formula & symmetry & functional & calculated VBM–CBM gap [eV] & lab value \\
\hline
Li2ZrS3 & C2/c & HSE06 & 1.99 & - \\
KSb$_4$F$_{13}$ & I4/m, tetragonal & HSE06 & 6.05 & - \\
HgBaTe$_2$ & I4$_1$/amd, tetragonal & r²SCAN+rVV10 & 1.33 & - \\
Rb$_2$GeS$_3$ & C2/m, monoclinic & HSE06 & 3.27 & - \\
stannite CdCu$_2$GeSe$_4$ & - & HSE06 & 0.93 & band gap = 1.14 eV (powder, external quantum efficiency edge) \\
Zn$_2$PI & P$\bar{4}$m2, tetragonal & evGW0 & 2.30 & - \\
B$_2$O$_3$ & C2, monoclinic & HSE06 & 8.43 & B2O3 (amorphous): optical gap = 7.2 eV (UV absorption edge) \\
Pt$_3$Zn$_2$O$_8$ & P2/m, monoclinic & r2SCAN & 1.03 & - \\